Ag2SiO3 (P212121): theory against experiment

### Volume
| source | value | notes |
|---|---|---|
| lab | 13.35 Å³/atom | diffraction |
| the RPA on the volume (on r2SCAN's orbitals) | 13.4 Å³/atom | calculated |
| MACE-MPA-0+D3(BJ) (machine-learned potential) | 13.63 Å³/atom | calculated |
| SevenNet-l3i5 (machine-learned potential) | 14.05 Å³/atom | calculated |
| PBEsol | 13.17 Å³/atom | calculated |
| r2SCAN+rVV10 | 13.21 Å³/atom | calculated |
| HSE06 | 13.69 Å³/atom | calculated |
| r2SCAN | 13.43 Å³/atom | calculated |
| r2SCANh | 13.39 Å³/atom | calculated |

### Density
| source | value | notes |
|---|---|---|
| lab | 6070 kg/m³, or 6.07 g/cm³ | orthorhombic |
| r2SCANh | 6.03 g/cm³ | calculated |
| HSE06 | 5.9 g/cm³ | calculated |
| PBEsol | 6.13 g/cm³ | calculated |
| r2SCAN+rVV10 | 6.11 g/cm³ | calculated |
| r2SCAN | 6.01 g/cm³ | calculated |